DFT results

Zn3Li2Te4 [P-43m], ε_biax = +1.6% in the (111) plane; PBE0@PBE; calculated band gap 2.79 eV
Ru3Rh2Al5 [P4/mmm], +1% biaxial strain in the (100) plane; PBEsol; calculated band gap 0.00 eV
CdZn3O4 [Cm]; PBE0@PBE; calculated band gap 2.71 eV [measured: CdZn3O4 (alloy, P63mc): band gap = 2.46 eV (film, near-band-edge luminescence)]
ordered Hf0.25Ti0.75N [P4/mmm]; PBE; calculated band gap 0.00 eV
half-Heusler NiScSb [F-43m]; HSE06; calculated band gap 0.40 eV [measured: band gap = 0.38 eV (Arrhenius fit of resistivity)]
ordered Cd0.25Zn0.75Se [Cm], at 12 GPa; HSE06@PBE; calculated band gap 2.38 eV [measured: Cd0.25Zn0.75Se (alloy, F-43m): band gap = 2.46 eV (film, 15 K, photoluminescence)]
AlBNAs [P-6m2], at 1.5 GPa; PBE+D3(BJ); calculated band gap 0.00 eV
weberite-type TaY3O7 [C2221], ε_biax = +3% in the (001) plane; HSE06@PBE; calculated band gap 5.47 eV
α-cristobalite SiO2, sheared by +3.38% between the [110] and [001] axes; LDA; calculated band gap 5.35 eV [measured: unstrained SiO2 (amorphous): band gap = 9.3 eV (photoconductivity)]
SnHfO2S [P4/mmm], at 4 GPa; GLLB-SC; calculated band gap 1.31 eV
SnHfS2Se2 [P3m1], +2% equibiaxial strain in (0001), other strain components zero; r2SCAN+rVV10; calculated band gap 0.67 eV
In4S3Se3 [P2/m]; PBE0@PBE (remark: doubtful: the step to a band edge, which was taken from another method's bands, may not hold here); calculated band gap 1.35 eV